We ran r²SCAN on RbKNaP (space group P63mc) and found that its calculated bandgap energy is 0.70 eV. We ran vdW-DF3-opt1 on monoclinic Ag₂Al₂STe₃ (space group Pc, monoclinic) (P1 configuration, 42% heteroatomic pairs) and found that its calculated bandgap energy is 0.84 eV. We ran GLLB-SC on PbHfS3 (space group R-3) (+2.25% shear strain between [11-20] and [0001]) and found that its calculated bandgap energy is 2.16 eV. When Li2MgCl2Br2 (space group Cmmm) is calculated with WC, the calculated bandgap energy is 4.95 eV. As measured, SrNbNO2 (alloy, I4/mcm) at ambient pressure has a band gap of 1.9 eV (optical absorption edge). When orthorhombic SrNbNO₂ (space group Ima2, orthorhombic) (under an applied pressure of 15 GPa) is calculated with revM06, the calculated bandgap energy is 4.05 eV. When trigonal PbZn₅Se₆ (space group P3m1, trigonal) (lattice fixed to that of PbZn₅S₆) is calculated with GGA-PBEsol, the calculated bandgap energy is 0.22 eV. When WMoRuCo5 (space group Amm2) is calculated with HISS, the calculated bandgap energy is 0.00 eV. We ran r2SCAN-L on FeHgO (space group C2/m) (no spin) and found that its calculated bandgap energy is 0.00 eV. When triclinic Al₃InP₄S₁₂Se₄ (space group P1, triclinic) (lattice fixed to that of Al₃GaP₄S₁₂Se₄) is calculated with HSE, the calculated bandgap energy is 3.04 eV. When hexagonal Ni₇Ge₃Si (space group P6̄m2, hexagonal) is calculated with r²SCAN, the calculated bandgap energy is 0.00 eV. We ran GGA-PBEsol on CoN (space group F-43m) (-1% biaxial strain in the (110) plane) and found that its calculated bandgap energy is 0.00 eV. In the lab, Al0.5In0.5N (alloy, wurtzite, P63mc) shows an optical gap of 2.56 eV (film, sputtered on sapphire, degenerate n-type 10^20-10^21 cm-3, Burstein-Moss shifted). When tetragonal InAlN₂ (space group P4̄m2, tetragonal) (under an applied pressure of 2 GPa) is calculated with PBE0@PBE, the calculated bandgap energy is 2.90 eV. We ran HSE on rhombohedral RuAgF₆ (space group R3̄, rhombohedral) (uniaxial strain ∥ [0001]: +1.2%) and found that its calculated bandgap energy is 2.43 eV. We ran DFT-LDA on YSc3O6 (space group R-3) and found that its calculated bandgap energy is 4.05 eV. We ran DFT-LDA on AgPdSn (space group F-43m) and found that its calculated bandgap energy is 0.00 eV. Experiment gives unstrained Cs2TeBr6 (Fm-3m) an optical gap of 2.68 eV (powder, UV-visible absorption). When vacancy-ordered double perovskite Cs₂TeBr₆ (space group Fm3̄m, cubic) (uniaxial strain ∥ [001]: -0.75%) is calculated with GGA-PBEsol, the calculated bandgap energy is 1.89 eV. We ran HSE on rhombohedral Nb₂IrGa₃ (space group R3̄m, rhombohedral) and found that its calculated bandgap energy is 0.00 eV. When cubic Tl₂CdZnF₆ (space group Fm3̄m, cubic) is calculated with r²SCAN, the calculated bandgap energy is 4.47 eV. Experiment gives unstrained Ta2O5 (Amm2) a band gap of 4.0 eV (powder, diffuse reflectance). When orthorhombic Ta₂O₅ (space group Pbam, orthorhombic) (uniaxial strain ∥ [100]: +2%) is calculated with GGA-PBEsol, the calculated bandgap energy is 2.93 eV. When orthorhombic Co₃Fe₅ (space group Pmm2, orthorhombic) is calculated with HSE, the calculated bandgap energy is 0.00 eV. When trigonal Sc₄Ni₆SiGe (space group P3̄m1, trigonal) (uniaxial strain ∥ [112̄0]: +1.6%) is calculated with WC, the calculated bandgap energy is 0.00 eV. When SrCaTi4O10 (space group P1) (-3% biaxial strain in the (100) plane) is calculated with HSE12, the calculated bandgap energy is 5.07 eV. When triclinic C₄H₅N₃O₂ (space group P1, triclinic) (under an applied pressure of 1 GPa) is calculated with HSE12, the calculated bandgap energy is 3.40 eV. In experiments on ZrS3 (monoclinic, P21/m) at ambient pressure, the optical gap is 2.17 eV (single crystal, optical transmission). When ZrS3 (space group Cmcm) (at 4.5 GPa) is calculated with vdW-DF, the calculated bandgap energy is 0.98 eV. We ran HSE12 on cubic Pt₇Cu (space group Fm3̄m, cubic) (under an applied pressure of 2.5 GPa) and found that its calculated bandgap energy is 0.00 eV. We ran HSE on cubic RbKCu₂H₄ (space group F4̄3m, cubic) and found that its calculated bandgap energy is 3.51 eV. When monoclinic Sc₂AlNbO₇ (space group C2/m, monoclinic) (C2/m configuration, 0% heteroatomic pairs) is calculated with HSE, the calculated bandgap energy is 3.08 eV. Experiment gives YCu (B2 (CsCl type), Pm-3m) a band gap of 0 eV (a metal, no gap). When orthorhombic YCu (space group Cmcm, orthorhombic) is calculated with r2SCAN+SOC, the calculated bandgap energy is 0.00 eV. We ran B3PW91 on triclinic BiSb₃P₄Se₄ (space group P1, triclinic) and found that its calculated bandgap energy is 1.57 eV. We ran HSE06@PBE on tetragonal SnSi₇ (space group I4̄2m, tetragonal) and found that its calculated bandgap energy is 0.99 eV. We ran B1WC on monoclinic C₂₀H₁₈ (space group C2, monoclinic) (under biaxial strain of +3.6% in the (001) plane) and found that its calculated bandgap energy is 4.07 eV. We ran HSE on rhombohedral SnSb₂Te₄ (space group R3̄m, rhombohedral) (under an applied pressure of 1.5 GPa) and found that its calculated bandgap energy is 0.32 eV.